{"formula": "TaRu3Al2", "sg": "P4/mmm", "xc": "LDA", "volume [Å³/atom]": 13.8}
{"formula": "La4Ag3Zn", "sg": "P4/mmm, #123", "case": "at a pressure of 2 GPa", "xc": "PBEsol", "remark": "without LO-TO splitting", "highest zone-center phonon [cm-1]": 126}
{"formula": "full-Heusler ScPd2Sn", "xc": "rev-vdW-DF2", "volume [Å³/atom]": 18.0, "observed": "volume 17.19 Å³/atom (diffraction)"}
{"formula": "La2GaAl2Ge", "sg": "P-6m2, #187", "case": "biaxially strained by -0.5% in the (0001) plane", "xc": "PBEsol", "lowest optical phonon at the zone centre (negative if imaginary) [cm⁻¹]": 38.06}